Au<sub>3</sub>RbSe<sub>2</sub> [P-3m1]
functional: vdW-DF-cx
remark: doubtful: it relaxed to a cell whose proportions differ from the given one's by over 8%
formation energy per atom: -0.3 eV atom⁻¹

AlGa<sub>2</sub>As<sub>3</sub> [P3m1]
functional: LDA
calculated direct band gap: 0.315 eV

HfSnS4 [Imma], -0.75% biaxial strain in the (010) plane
functional: PBE0@PBE
calculated E<sub>gap</sub>: 1.6 eV

H<sub>4</sub>SnN<sub>2</sub>F<sub>2</sub> [C2/m], +2.25% shear deformation between [001] and [010]
functional: rev-vdW-DF2
remark: doubtful
orientationally averaged effective hole mass (harmonic average): 1.028 m_0

TiZrPb<sub>2</sub>O<sub>6</sub> [Pmm2]
functional: PBEsol
calculated E<sub>gap</sub>: 2.3 eV

ZrCaO<sub>3</sub> [I4/mcm]
functional: vdW-DF-cx
remark: doubtful: it includes the strain energy of another functional's geometry
relative total energy (Pm-3m phase taken as zero): -123.0 meV per atom

ordered Sn<sub>0.5</sub>Ge<sub>0.25</sub>Si<sub>0.25</sub> [P3m1]
functional: MS2
remark: doubtful: it includes the strain energy of another functional's geometry
formation energy per atom: 0.1 eV atom⁻¹

Cd<sub>7</sub>S<sub>3</sub>Se<sub>2</sub>Te<sub>2</sub> [Imm2]
functional: PBE
formation energy per atom: -0.6 eV atom⁻¹

cubic TiSrO<sub>3</sub>, +1.5% [111] uniaxial strain
functional: PBE
cell volume per atom: 12 Å³ per atom
experiment: unstrained TiSrO3 (Pm-3m): volume = 11.85 Å³/atom (diffraction)

Zn7S4Se3 [R3m]
functional: PBEsol
electron band mass: 0.13 m_0

SnS<sub>2</sub> [Fd-3m]
functional: PBE+D3(BJ)
cell volume per atom: 23 Å³ per atom

MoVSe4 [P-6m2]
functional: rev-vdW-DF2
formation energy per atom: -0.7 eV atom⁻¹